SrSnSe3 [Pm-3m, cubic]; r2SCAN meta-GGA; V/N: 29 Å³/atom
BaVMnP2 [I-4m2]; SevenNet-l3i5 (machine-learned potential); V/N: 19 Å³/atom
W3Au [Pm-3n, cubic], +0.8% uniaxial strain along [111]; AM05; energy relative to the unstrained structure: 0.338 meV/atom; σ_uniaxial (tensile > 0): 1.040 GPa
ordered HgSi0.25Ge0.75 [R3m, rhombohedral], on the lattice of Sn4SiGe3; r2SCAN meta-GGA; mean nearest-neighbour (NN) spacing: 2.697 Å; average distance from the Hg site to its 4 nearest neighbors: 2.944 Å
NbCo2 [P63/mmc], +0.8% biaxial strain in the (0001) plane; PBEsol+DMFT; maximum PM-phase persistent d-shell moment: 0.353 μB; highest instantaneous on-site magnetic moment of the d electrons: 1.756 μB; QP mass enhancement: 1.434
SrPdIn3Ga [Cm, monoclinic], -0.5% uniaxial strain along [010]; r2SCAN meta-GGA; longest center-to-vertex distance in the Pd coordination polyhedron: 2.825 Å
ordered In0.2Al0.8P0.4As0.6 [Imm2, orthorhombic]; r2SCAN meta-GGA; me*: 0.34 m_0
InO [P4_12_12, tetragonal]; HSE06 hybrid DFT; strong-absorption onset (α = 10 μm⁻¹): 3.717 eV; optical reflectivity at a wavelength of 589 nm: 11.24 %; index of refraction n for 589 nm light: 2.009; imaginary part of the refractive index at 589 nm: 0.000; index of refraction n for 193 nm light: 1.575; imaginary part of the refractive index at 193 nm: 0.913
C2H8MgN2O4Te2 [P21/c], at 8 GPa; r2SCAN+D3(BJ); V/N: 11 Å³/atom
Sr2NiWO6 [I4/m], -1% uniaxial strain along [001]; HSEsol; largest atomic spin magnetic moment: 1.724 μB; vs measured: unstrained Sr2NiWO6 (tetragonal B-site ordered double perovskite, I4/m): ordered moment = 1.9 μB (for Ni, 1.5 K, neutron powder diffraction)
C4H8I4Sn [P-42_1c, tetragonal], +1.5% biaxial strain in the (110) plane, other dimensions held; HSE06+D3; mean nearest-neighbour (NN) spacing: 1.397 Å; smallest first-neighbour distance of hydrogen: 1.087 Å; longest center-to-vertex distance in the H coordination polyhedron: 1.088 Å
Pt5ZnP [P4/mmm, tetragonal], at 5 GPa; OFR2; electronic DOS in a window of about ±0.2 eV centered on the Fermi energy: 0.430 states/eV per atom